Calculated properties

IrSn2 (Fm-3m) by TM → volume 21.2 Å3/atom [expt.: volume = 21.22 Å³/atom (diffraction)]
HfTeSe (C2/m), +1.5% biaxial strain in the (100) plane by rVV10 → strain energy per atom 3.740 meV atom⁻¹, average in-plane normal stress (+ tensile, − compressive) 1.414 GPa
tetragonal Cu2GaInTe4 (I-42m, tetragonal), +1.5% biaxial strain in the (001) plane by GGA-PBEsol → minimum optical phonon frequency ω_min at the Γ point (imaginary modes negative) 48.77 cm⁻¹
CuHg2AlSeS3 (Cm) by PET-OMAD-S (machine-learned potential) → formation energy per atom -0.47 eV/atom
CaBi2HfO6 (R3), -2.4% biaxial strain in the (0001) plane by r²SCAN → strain energy per atom 12.12 meV atom⁻¹, average in-plane normal stress (+ tensile, − compressive) -5.572 GPa
monoclinic Al3GaPSb3 (Pm, monoclinic) by mBJ → computed band gap Eg 1.21 eV
YRhPtPd (Pmmm) by PBEsol+DMFT → long-time d-shell moment in the paramagnet (maximum over sites) 0.186 μ_B, max. instantaneous d moment 1.200 μ_B, quasi-particle mass in units of the bare band mass 1.158
LiTiRhPb (F-43m) by BLYP → minimum optical phonon frequency ω_min at the Γ point (imaginary modes negative) 142.8 cm⁻¹, extraordinary minus ordinary refractive index 0.000
monoclinic HgMg2O6Zn3 (C2, monoclinic) by HSE → average bond length from Mg to its 6 closest atoms 2.145 Å, average bond length from Zn to its 6 closest atoms 2.171 Å
monoclinic Au2CsRbSe4Te2 (C2, monoclinic), +1% uniaxial strain along [100] by r²SCAN (remark: without LO-TO splitting) → maximum zone-center phonon frequency (no LO-TO splitting) 230 cm⁻¹
Sc4Se3STe2 (C2), +2% biaxial strain in the (010) plane by EV93 (remark: doubtful) → mean high-frequency relative permittivity 9.757, mean long-wavelength refractive index 3.124
tetragonal AgCdCuSe4Si (I-4, tetragonal), +1.2% uniaxial strain along [110] by r²SCAN+D3(BJ) → volume 23.6 Å3/atom
Hf3Se4Te2 (P-3m1) by rVV10 → single-crystal elastic constant C33 41.62 GPa, single-crystal elastic constant C44 11.18 GPa, isotropic Poisson ratio (VRH) 0.239
rhombohedral V3WZr2 (R-3m, rhombohedral) by GGA-PBEsol → minimum optical phonon frequency ω_min at the Γ point (imaginary modes negative) 139.1 cm⁻¹, ab-plane electron-phonon resistivity at 300 K 61.80 μΩ cm, e-ph resistivity at 300 K (I ∥ c) 48.06 μΩ cm, λ 0.760, electronic mean free path at T = 300 K 1.655 nm
Nb4Cu3 (P6/mmm) by MACE-MPA-0 (machine-learned potential) (remark: without LO-TO splitting) → maximum zone-center phonon frequency (no LO-TO splitting) 256 cm⁻¹
monoclinic B2BaMgO6Sr (Cm, monoclinic) by MACE-MPA-0 (machine-learned potential) → formation energy per atom -2.91 eV/atom
orthorhombic Al5Cu3 (Fmm2, orthorhombic) by PET-OMAD-S (machine-learned potential) → formation energy per atom -0.10 eV/atom
triclinic MoNbW8 (P-1, triclinic) by PET-OMat-S (machine-learned potential) → volume 16.3 Å3/atom
trigonal Lu2O2Te (P-3m1, trigonal), -0.5% biaxial strain in the (10-10) plane by PET-OMat-S (machine-learned potential) → strain energy per atom 0.544 meV atom⁻¹, average in-plane normal stress (+ tensile, − compressive) -1.030 GPa
orthorhombic Be2N3P (Cmc21, orthorhombic), at 5 GPa by r²SCAN → longest P–neighbour distance in the first coordination sphere 1.693 Å, relative volume change -2.056 %
rhombohedral FH4K5 (R-3m, rhombohedral) by r²SCAN+D3(BJ) → minimum optical phonon frequency ω_min at the Γ point (imaginary modes negative) 53.50 cm⁻¹, mean high-frequency relative permittivity 2.457, mean long-wavelength refractive index 1.568, extraordinary minus ordinary refractive index -0.009
TaMo2Mn (Immm) by r²SCAN+rVV10 → formation energy per atom 0.05 eV/atom
rhombohedral LaScSe2 (R3m, rhombohedral) by GGA-PBEsol → volume 23.4 Å3/atom
LaCoSi (P4/nmm) by rMS-RPBEl → average DOS within approximately ±0.4 eV of the Fermi level 0.602 states/eV per atom, near-EF spin polarization 17.79 %, maximum local spin moment 0.567 μ_B
cubic VW4Zr (F-43m, cubic), on the lattice of ZrNbW4 by r²SCAN → λ 0.372, electronic mean free path at T = 300 K 7.927 nm
tetragonal InV2 (I4/mmm, tetragonal) by PET-MAD-S 1.6 (machine-learned potential) → shear modulus (VRH average) 64.52 GPa, Hill-averaged Young's modulus 168.1 GPa, single-crystal elastic constant C11 190.0 GPa, single-crystal elastic constant C12 133.3 GPa, single-crystal elastic constant C13 110.1 GPa, single-crystal elastic constant C33 193.8 GPa
triclinic As8Ge4Mg3Zn (P1, triclinic) by PET-OMat-S (machine-learned potential) → formation energy per atom -0.23 eV/atom
hexagonal NW2 (P63/mmc, hexagonal), +1.6% biaxial strain in the (0001) plane, other dimensions held by GGA-PBEsol (remark: without LO-TO splitting) → maximum zone-center phonon frequency (no LO-TO splitting) 546 cm⁻¹
tetragonal PdRh2Zr (P4/mmm, tetragonal) by PET-OMAD-S (machine-learned potential) → incompressibility 203 GPa
monoclinic Na4S3Se3Zr2 (Cm, monoclinic) by PET-OMat-S+D3(BJ) (machine-learned potential) (remark: without LO-TO splitting) → maximum zone-center phonon frequency (no LO-TO splitting) 405 cm⁻¹
trigonal Al2Cr7 (P-3m1, trigonal) by r²SCAN (remark: without LO-TO splitting) → maximum zone-center phonon frequency (no LO-TO splitting) 409 cm⁻¹
hexagonal AgLiNaSb (P63mc, hexagonal), +1% biaxial strain in the (0001) plane by AM05 (remark: without LO-TO splitting) → maximum zone-center phonon frequency (no LO-TO splitting) 315 cm⁻¹